- Ag16Sn7MoSe16S8 (space group Pm): r2SCAN+rVV10 bulk modulus B0 48 GPa
- FeZn7 (space group Fm-3m): r²SCAN atomic volume 14 Å3/atom
- Lu31ScO32(O2)16 (space group Cm): HSE theoretical E_gap with SO coupling 5.85 eV
- MgHf3N (space group Cmcm): r2SCAN, harmonic r2SCAN wavenumber of the lowest Γ-point optical phonon (negative when imaginary) 79 cm^-1, ω_max(Γ) (r2SCAN, no LO-TO splitting) 561 cm^-1, lowest cell-doubling phonon frequency (r2SCAN, negative if imaginary) 49 cm^-1, phonon ω_min (r2SCAN, negative if imaginary, else 0) 0 cm^-1, highest lattice vibrational frequency from the r2SCAN meta-GGA 562 cm^-1, ⟨ωph⟩ (r2SCAN) 222 cm^-1
- YAsO3 (space group R3m): r²SCAN mass density 4.05 g/cm³, energy relative to the most stable decomposition products 77 meV atom⁻¹, atomization energy per atom 5.69 eV per atom
- CrNbSe5 (space group P2_1/m): r2SCAN+rVV10 theoretical band-gap energy 0.0 eV
- BaPt2 (space group Fd-3m): r²SCAN bulk modulus B0 116 GPa
- Ce3Ni6Si2 (space group Im-3m): r²SCAN atomic volume 15 Å3/atom; vs lab value: volume 15.80 Å³/atom (diffraction)
- CoAl3O6 (space group R3): r2SCAN+U shear modulus 165 GPa, Young's modulus (Y) 408 GPa
- La3Sb5O12 (space group I-43m), Cd_Sb center: the study of a defect (r2SCAN, against HSE06's band edges) E_form (mid-gap Fermi level, growth conditions favoring the defect) 1.48 eV, mid-gap defect formation energy minimised over sites and allowed chemical potentials 0.70 eV
- Mo4Cr5 (space group I4/mmm): r²SCAN elongation of the equilibrium crystal habit 1, equilibrium crystal shape (ECS) flatness 1.01, mean surface energy of the equilibrium morphology 2.77 J/m^2, E_f of a 5 nm nanoparticle 0.430 eV per atom
- CsPI3 (space group P21/c): r2SCAN+rVV10 theoretical lowest direct bandgap 2.13 eV
- TeSO4 (space group Cc): r2SCAN+rVV10 E_f -1.1 eV per atom
- Nb2NiAs (space group P2_1/m), (100) surface: the study of adsorption in HSE06+D4 (starting from r2SCAN's structures) HSE06-D4 Ead of H -0.97 eV
- ScIn3S6 (space group I4_1/amd): r2SCAN+rVV10 mass density 4.13 g/cm³, energy relative to the most stable decomposition products 26 meV atom⁻¹, atomization energy per atom 4.17 eV per atom
- Co2AlSi2 (space group P-3m1), dilute Cu impurity: r²SCAN Cu solution energy E_sol 0.03 eV, solution energy of Cu at the solubility limit 0.25 eV, ΔV_rel(Cu) 3.3 Å³, excess of the dissolution enthalpy at saturation over its element-referenced value 0.22 eV
- Gd2AgAl3 (space group Pmm2): r²SCAN shear modulus 53 GPa, Young's modulus (Y) 128 GPa
- Y8Ni8CuBi7 (space group F-43m): r²SCAN atomic volume 22 Å3/atom
- InSn2I5 (space group I4/mcm): HSE theoretical band-gap energy 1.8 eV
- YTa7O19 (space group P-6c2): r²SCAN theoretical band-gap energy 3.8 eV
- Mg2ZnSeS2 (space group Cmc21): r2SCAN+rVV10 theoretical band-gap energy 3.4 eV
- Nb5As4 (space group I4/m): r²SCAN bulk modulus B0 116 GPa
- Ho2Cu2Zn (space group P4/mbm), (310) surface: r²SCAN work function Φ 3.7 eV
- Li2ZrS3 (space group C2/m): r2SCAN+rVV10 atomic volume 18 Å3/atom